Calculated properties

formula & symmetry & functional & remark & cell volume per atom [Å^3/atom] & measured \\
\hline
monoclinic samarium oxide Sm₂O₃ & C2/m, monoclinic & r2SCAN+D4 & - & 14.9 & volume 14.97 Å³/atom (diffraction) \\
tetragonal Mo₅Si₃ & - & revPBE & - & 14.6 & volume 14.17 Å³/atom (diffraction) \\
Al₂Ca₃Si₃O₁₂ garnet & - & LDA & - & 10.0 & volume 10.38 Å³/atom (diffraction) \\
tetragonal Tl₂TeBr₆ & P4/mnc, tetragonal & revPBE & it relaxed far from the starting structure & 42.4 & volume 33.10 Å³/atom (diffraction) \\
rutile RuO₂ & - & MS2 & - & 10.4 & volume 10.46 Å³/atom (diffraction) \\
orthorhombic thallium lead iodide TlPbI₃ & Cmcm, orthorhombic & OFR2 & - & 40.0 & volume 40.81 Å³/atom (diffraction) \\
fluorite-type BaF₂ & - & LAK & - & 20.1 & volume 19.86 Å³/atom (diffraction) \\
B2 IrY & Pm-3m, cubic & r2SCAN+D4 & - & 19.8 & volume 19.65 Å³/atom (diffraction) \\
beta-Nb₃Br₈ & - & r2SCAN+D3 & - & 25.8 & volume 25.64 Å³/atom (diffraction) \\
hexagonal ZrIrSn intermetallic & P-62c, hexagonal & PBE+D3 & - & 18.9 & ZrIrSn (P-62m): volume 18.88 Å³/atom (diffraction) \\
Ag6Mo10O33 & P-1 & r2SCAN+D3 & - & 13.1 & volume 13.71 Å³/atom (diffraction) \\
tetragonal CeC₂ & I4/mmm, tetragonal & vdW-DF3-opt2 & - & 14.7 & volume 16.21 Å³/atom (diffraction) \\
corundum-type Ta₂Mg₄O₉ & - & HSE06 & - & 10.8 & volume 10.82 Å³/atom (diffraction) \\
brownmillerite Fe₂Ca₂O₅ & - & r2SCAN+D4 & - & 12.2 & volume 12.40 Å³/atom (diffraction) \\
tetragonal hafnium silicide Hf₃Si₂ & P4/mbm, tetragonal & vdW-DF2 & - & 19.0 & - \\
monoclinic K₄GeP₄S₁₂ & C2/c, monoclinic & optB88-vdW & - & 25.5 & volume 25.91 Å³/atom (293 K, diffraction) \\
rhombohedral Bi2Se3 & R-3m & MACE-MPA-0 (a learned potential that was trained on PBE), at its own relaxed structure and not DFT's & - & 31.1 & volume 28.38 Å³/atom (diffraction) \\
perovskite MnNaF₃ & - & r²SCAN & - & 12.6 & volume 12.76 Å³/atom (diffraction) \\
hexagonal Pb₅P₃O₁₂Cl & P6₃/m, hexagonal & LDA & - & 14.3 & volume 15.09 Å³/atom (diffraction) \\
alpha-Bi₂Te₃ & - & revPBE+D3 & - & 32.9 & volume 33.95 Å³/atom (diffraction) \\
L21 GaHfPd₂ & - & r²SCAN & - & 16.2 & - \\
orthorhombic cadmium antimonide CdSb & Pbca, orthorhombic & vdW-DF3-opt2 & - & 29.3 & volume 28.46 Å³/atom (diffraction) \\
orthorhombic rubidium silver vanadium sulfide Rb₂AgVS₄ & Fddd, orthorhombic & r2SCAN+rVV10 & - & 27.4 & volume 28.16 Å³/atom (diffraction) \\
orthorhombic strontium zirconium oxide SrZrO₃ & Pnma, orthorhombic & rVV10 & - & 14.2 & volume 13.79 Å³/atom (diffraction) \\
α-Sn & - & r²SCAN & - & 35.4 & volume 34.19 Å³/atom (diffraction) \\
orthorhombic cobalt silicide Co₂Si & Pnma, orthorhombic & r2SCANh & - & 10.6 & volume 10.89 Å³/atom (diffraction) \\
zinc-blende CuBr & - & HSE06+D3 & - & 22.2 & volume 23.09 Å³/atom (diffraction) \\
tetragonal In & I4/mmm, tetragonal & vdW-DF3-opt2 & - & 26.6 & volume 26.14 Å³/atom (diffraction) \\
C16 NiZr₂ & I4/mcm, tetragonal & r2SCAN+rVV10 & - & 18.1 & volume 18.47 Å³/atom (diffraction) \\
RbTi2(PO4)3 & R-3c & B3LYP & - & 13.4 & volume 12.97 Å³/atom (295 K, diffraction) \\
monoclinic In₂Li₂SiS₆ & Cc, monoclinic & GGA-PBE & - & 22.9 & volume 21.87 Å³/atom (296 K, diffraction) \\
monoclinic MnPS₃ & C2/m, monoclinic & PBE+U & - & 24.6 & - \\